Calculated properties

We ran DFT (PBEsol) on disodium hexafluoroiridate (P-31m, #162) (ε_biax = -0.5% in the (0001) plane) and found that its calculated band-gap energy is 0.00 eV.
We ran vdW-DF-cx on Fe2 O4 Sr1 (Imma, #74) (remark: doubtful: it includes the strain energy of another functional's geometry) and found that its ΔEf is -1.76 eV atom⁻¹.
When Ce1 Ni2 P2 (I4/mmm, #139) (ε_biax = +1.6% in the (100) plane) is calculated with LAK (remark: doubtful: the average over energy may be far from the value at the Fermi level itself, and can even change the other way), the density of electronic states g(E) within roughly 0.2 eV on either side of the Fermi level is 0.995 states/eV per atom.
We ran PBEsol+DMFT on ReO3-type titanium(III) fluoride and found that its largest paramagnetic-state d-shell local moment at long times is 0.971 Bohr magnetons and its largest unscreened (instantaneous) d-shell local moment is 1.210 Bohr magnetons.
When C1 F1 N1 (Imm2, #44) (under an applied pressure of 3 GPa) is calculated with mTASK, the calculated minimum direct band gap is 8.480 eV.
When Al4 Lu1 Nb2 (I4/mmm, #139) is calculated with DFT (r2SCAN), the density of electronic states g(E) within roughly 0.2 eV on either side of the Fermi level is 0.424 states/eV per atom.
When Nb6 Ni1 V5 (Immm, #71) is calculated with DFT (PBEsol), the volume per atom is 15.1 Å³/atom.
We ran DFT (PBEsol) on Ba1 O5 V2 (C2/m, #12) and found that its magnetic moment per atom is 0.17 μ_B/atom.
We ran hybrid DFT (HSE06) on Co4 Ni3 Pd3 (P3m1, #156) and found that its density of electronic states g(E) within roughly 0.2 eV on either side of the Fermi level is 0.398 states/eV per atom, its spin polarisation in the vicinity of the Fermi level is -40.75 % and its maximum atom-resolved spin moment is 2.225 Bohr magnetons.
When Cd3ZnSSe3 (P3m1) is calculated with DFT (PBEsol), the a is 4.162 Å, the c-axis lattice parameter is 13.80 Å, the calculated density is 5.384 g/cm³ and the mean distance to the closest neighbouring atom is 2.537 Å.
When F1 Nb2 O7 Sb1 (Cmmm, #65) (ε_biax = +3% in the (001) plane) is calculated with RS-DDH, the calculated band-gap energy is 2.77 eV.
We ran DFT (PBEsol) on Ag1 Cu5 Ni2 (C2/m, #12) (ε_biax = -1% in the (010) plane) and found that its a is 16.54 Å, its b lattice parameter is 2.593 Å, its c-axis lattice parameter is 4.357 Å, its calculated density is 9.683 g/cm³, its mean distance to the closest neighbouring atom is 2.472 Å and its minimum first-shell coordination distance d_min of Cu is 2.441 Å.
We ran r2SCAN+D3(BJ) on Br8 Pd4 Se1 Te3 (Cm, #8) (remark: doubtful) and found that its effective mass of electrons is 0.69 mₑ.
When Al1 As4 B3 (Amm2, #38) is calculated with DFT (r2SCAN), the calculated band-gap energy is 0.74 eV.
When I6 Rb1 Ta1 (R-3m, #166) is calculated with PET-MAD-S 1.6 (machine-learned potential) (remark: doubtful: it relaxed to a cell whose proportions differ from the given one's by over 8%), the ΔEf is -0.99 eV atom⁻¹.
When C13H10P4O5 (C2) is calculated with r2SCAN+D3(BJ), the effective mass of electrons is 2.70 mₑ.
We ran DFT (PBEsol) on Ge1 Si1 Ti3 (Cmcm, #63) and found that its ΔEf is -0.49 eV atom⁻¹.
We ran hybrid DFT (HSE06) on Au1 Ca2 Co3 (R-3m, #166) (remark: doubtful; without LO-TO splitting) and found that its highest-frequency Γ mode without LO–TO splitting is 241 cm⁻¹.
When Al5 Co2 Ir1 Ni2 (P2/m, #10) is calculated with DFT (r2SCAN), the density of electronic states g(E) within roughly 0.2 eV on either side of the Fermi level is 0.276 states/eV per atom, the spin polarisation in the vicinity of the Fermi level is 15.20 % and the maximum atom-resolved spin moment is 0.946 Bohr magnetons.
As measured, Gd2O2Te (I4/mmm) has a volume of 19.67 Å³/atom (diffraction). We ran MACE-MPA-0 (machine-learned potential) on gadolinium oxytelluride (I4/mmm, #139) and found that its volume per atom is 20.0 Å³/atom.
When Cu2 P2 U1 (P-3m1, #164) is calculated with AM05, the magnetic moment per atom is 0.40 μ_B/atom.
When Ge2 Hg2 Si1 (Cm, #8) is calculated with DFT (r2SCAN), the calculated density is 7.761 g/cm³, the mean distance to the closest neighbouring atom is 2.457 Å, the a is 22.62 Å, the b lattice parameter is 3.964 Å, the c-axis lattice parameter is 5.585 Å and the conventional unit-cell parameter β is 100.9 degrees.
When La2 Lu1 O6 Y1 (P-3m1, #164) is calculated with hybrid DFT (HSE06), the strong-absorption edge at α = 10 × 10⁴ cm⁻¹ is 5.768 eV, the reflectivity R(λ = 589 nm) is 10.88 %, the 589 nm refractive index is 1.985, the k at 589 nm is 0.000, the 193 nm refractive index is 2.546 and the k at 193 nm is 0.466.
When B6 Ca1 Cr1 V1 (Imm2, #44) is calculated with DFT (PBEsol), the volume per atom is 9.3 Å³/atom.
We ran HSE06+D3 on Br1 H3 Pb1 (Cmc21, #36) (under an applied pressure of 7.5 GPa) and found that its calculated band-gap energy is 3.74 eV.
When SrZrSe3 (Pnma) (+0.5% uniaxial strain along [001]) is calculated with DFT (r2SCAN), the volume per atom is 26.3 Å³/atom.
When VSn2PtS8 (P2/m) (-3.6% uniaxial strain along [100], other dimensions held) is calculated with rev-vdW-DF2, the mean distance to the closest neighbouring atom is 2.462 Å, the minimum first-shell coordination distance d_min of Sn is 2.525 Å and the longest Sn bond length in the first coordination shell is 2.558 Å.
We ran DFT (r2SCAN) on Y2Ni2Zn (Immm) and found that its density of electronic states g(E) within roughly 0.2 eV on either side of the Fermi level is 0.629 states/eV per atom.
When PdPtCu4Zn6 (I4/mmm) is calculated with hybrid DFT (HSE06), the density of electronic states g(E) within roughly 0.4 eV on either side of the Fermi level is 0.253 states/eV per atom.
When Pd7Cd (Fm-3m) (+2.4% biaxial strain in the (110) plane, other dimensions held) is calculated with HISS, the density of electronic states g(E) within roughly 0.2 eV on either side of the Fermi level is 1.006 states/eV per atom, the E(ε) − E(0) is 17.03 meV per atom and the mean in-plane stress σ∥ (positive = tensile) is 6.770 GPa.
We ran DFT (r2SCAN) on ScCuZnAl (F-43m) and found that its elastic stiffness constant C44 is 77.05 GPa, its Poisson's ratio (Voigt–Reuss–Hill average) is 0.282, its isotropic aggregate VP is 5.728 km s⁻¹, its transverse sound velocity vt of the polycrystalline aggregate is 3.155 km s⁻¹ and its elastic Debye temperature θD is 422.2 K.
We ran DFT-LDA on CaV2O6 (C2/m) (-1.5% uniaxial strain along [010], other dimensions held) (remark: doubtful) and found that its effective mass of electrons is 2.03 mₑ.